## zincblende CuCl, starting from the zincblende phase
GFN1-xTB (tight binding) results
transverse sound velocity v_t of the polycrystalline aggregate: 1.794 km/s
Debye temperature derived from elastic moduli: 219.5 K
measured: transverse speed of sound = 1.456 km/s (zincblende, Hill average from single-crystal stiffnesses, ultrasonic pulse), Debye temperature = 240 K (sphalerite, 300 K)

## ordered Ge0.125Si0.875C in #160
r2SCAN meta-GGA results
calculated density: 3.602 g cm⁻³
mean NN distance: 1.890 Å
lattice parameter along the a axis: 3.097 Å
lattice parameter c: 60.82 Å
avg. NN distance at the Ge site (4 neighbors): 1.939 Å

## delta-Ni5Ga3, uniaxial [100] strain of +2%
WC results
average volume per atom: 12 Å3/atom
measured: unstrained Ni5Ga3 (Cmmm): volume = 11.92 Å³/atom (diffraction)

## ordered Ga0.75Al0.25P in #160, +2.4% equibiaxial strain in (0001)
GGA-PBE results
(0001) out-of-plane strain: -0.997 %

## AuCuO4Br2, 2D sheet
SevenNet-0 (machine-learned potential) results
formation enthalpy: -0.1 eV atom⁻¹

## W2Mo2S3Se5 in Cm, +2% biaxial strain in the (100) plane
r²SCAN+D3(BJ) results
CBM effective mass: 0.54 mₑ

## BaTiO2S in #25
DFT-LDA results
computed minimum direct band gap: 1.331 eV

## Pb2HfZrO6 in #123
r2SCAN meta-GGA results
lattice parameter along the a axis: 4.145 Å
lattice parameter c: 8.293 Å
calculated density: 9.090 g cm⁻³
mean NN distance: 2.240 Å

## RhRu2Ag in #156
SCAN results
formation enthalpy: 0.2 eV atom⁻¹

## WMoO6 in P21, +0.8% biaxial strain in the (001) plane
PET-MAD-S 1.6 (machine-learned potential) results
average volume per atom: 14 Å3/atom

## NbSiCSn in #25
PET-OMat-S (machine-learned potential) results
formation enthalpy: 0.5 eV atom⁻¹

## anatase-type ZrO2 in #141
GGA-PBE results
total energy with respect to the Pnma structure: -110.1 meV per atom

## SrPbTi2O6 in #121
GGA-PBEsol results
average volume per atom: 12 Å3/atom

## Ge3Si2C in #44, uniaxial [001] strain of +3%
DFT-LDA results
D(E) averaged from about 0.2 eV below to about 0.2 eV above E_F: 0.080 states/eV per atom
E_strain: 6.321 meV per atom
uniaxial normal stress (compression negative): 3.965 GPa

## ordered AlP0.875As0.125 in #8
GFN1-xTB (tight binding) results
shear modulus (VRH average): 24.42 GPa
VRH Young's modulus: 63.25 GPa
ν_H: 0.295
H_V (empirical estimate): 3.688 GPa
longitudinal sound speed in the polycrystalline material: 6.021 km/s
transverse sound velocity v_t of the polycrystalline aggregate: 3.248 km/s

## GaScBN3 in P3m1
GGA-PBE results
average volume per atom: 11 Å3/atom